When ThCo3 (R-3m) is calculated with DFT-r2SCAN (remark: the magnetic order is undecided), the total magnetic moment per atom is 0.83 μB/atom.
When Ba3SrO3 (Pm-3m) is calculated with DFT-r2SCAN, the cell volume per atom is 23.3 Å3/atom.
When ScGa2AlO6(01-12) (R3) is calculated with DFT-r2SCAN, the surface energy σ is 1.54 J/m².
When zinc-blende BeS (F-43m) is calculated with DFT-HSE06, the calculated smallest direct band-gap energy Eg,dir is 6.80 eV.
When CuCoAuSe3 (Pm) is calculated with r²SCAN+rVV10, the formation enthalpy is -0.19 eV atom⁻¹.
We ran r²SCAN+U on copper oxysulfate (Fddd) and found that its largest altermagnetic band splitting is 0.33 eV, its average altermagnetic (AM) splitting of opposite-spin bands is 0.065 eV and its energy of the lowest non-altermagnetic order relative to the lowest altermagnetic order is 3.9 meV per magnetic atom.
When CoPt3 (P6_3/mmc) is calculated with DFT-r2SCAN (remark: the magnetic order is undecided), the total magnetic moment per atom is 0.81 μB/atom. In the lab, Co0.25Pt0.75 (Pm-3m) shows a saturation moment per atom of 0.61 μB.
When Bi2Mg10Te7 (Imm2) is calculated with GLLB-SC, the calculated bandgap Eg from the GLLB-SC potential is 3.03 eV.
We ran DFT-r2SCAN on Ti3VFe4Co4Si4 (Fm-3m) and found that its cell volume per atom is 11.4 Å3/atom.
When Th4PaPt4Cd (P4/m) is calculated with DFT-r2SCAN, the formation enthalpy is -0.98 eV atom⁻¹.
When NiMoO3 (R3c) is calculated with r²SCAN+U, the volumetric mass density is 6.26 g/cm3 and the decomposition energy (negative if stable) is 83 meV per atom.
When Ag2InGe (P21/m) is calculated with DFT-r2SCAN, the cell volume per atom is 20.2 Å3/atom.
When SrGa2GeSiO8 (P21/c) (start: r²SCAN) is calculated with G₀W₀@r²SCAN, the minimum direct gap from r²SCAN-based G₀W₀ is 6.69 eV and the difference between the direct and fundamental band gaps (G0W0 from r2SCAN) is 0.00 eV.
When bismuth (R-3) is calculated with r²SCAN+rVV10, the calculated band gap Eg is 0.00 eV. Measurements on Bi (phase not stated) find a band gap of 0.8 eV (monolayer, planar honeycomb bonded to SiC(0001), topologically nontrivial gap).
When nitrogen dioxide(101) (P2_1/m) is calculated with r²SCAN+rVV10, the surface energy σ is 0.15 J/m².
We ran r²SCAN+U on CuNiPtO4 (Imma) and found that its cell volume per atom is 10.9 Å3/atom.
When trivanadium heptoxide (P2_1/m) is calculated with r²SCAN+U+rVV10, the calculated band gap Eg is 0.00 eV.
When Pd2AuGaO5 (Pm) is calculated with DFT-r2SCAN, the volumetric mass density is 8.04 g/cm3, the decomposition energy (negative if stable) is 59 meV per atom, the cohesive energy is 4.02 eV atom⁻¹ and the electronic DOS g(EF) is 0.09 per eV per atom.
We ran DFT-HSE06 on Ca3P2 (R-3c) and found that its calculated smallest direct band-gap energy Eg,dir is 2.19 eV.
When ZnCo4Fe6GeO16 (Cm) is calculated with DFT-r2SCAN, the cell volume per atom is 10.5 Å3/atom.
When Er(OH)Se (P2_13) is calculated with r²SCAN+rVV10, the formation enthalpy is -2.21 eV atom⁻¹.
When Ca3HfO5 (C2/m) is calculated with DFT-r2SCAN, the calculated band gap Eg is 4.59 eV.
When BeAl2SiN4 (Pc) is calculated with GW (G₀W₀@r²SCAN), the calculated band gap Eg is 7.30 eV.
We ran r²SCAN+U on YTiO3 (Cc) and found that its energy of the lowest non-altermagnetic order relative to the lowest altermagnetic order is -3.8 meV per magnetic atom.
We ran DFT-r2SCAN on W7Mo (Im-3m) and found that its formation enthalpy is 0.01 eV atom⁻¹.
We ran r²SCAN+rVV10 on In3BiTe (P2_1/m) and found that its volumetric mass density is 7.10 g/cm3, its decomposition energy (negative if stable) is 81 meV per atom, its cohesive energy is 2.71 eV atom⁻¹ and its electronic DOS g(EF) is 0.02 per eV per atom.
We ran r²SCAN+rVV10 on PtVSbS6 (P312) and found that its decomposition energy (negative if stable) is 35 meV per atom.
When RuNbO5 (P-1) is calculated with r²SCAN+rVV10, the cell volume per atom is 11.2 Å3/atom.
We ran DFT-r2SCAN on MgGa2MoS6 (C2/c) and found that its formation enthalpy is -0.87 eV atom⁻¹.
When GaB (P-3) is calculated with DFT-r2SCAN, the cell volume per atom is 13.2 Å3/atom.
We ran DFT-HSE06 on K5Ag4TbCu4F32 (P4) (remark: 4f levels left out) and found that its calculated band gap Eg is 3.64 eV.
We ran DFT-r2SCAN on Nb4GaC3 (P6_3/mmc) and found that its modulus of elasticity in shear is 150 GPa and its Young's modulus E is 370 GPa.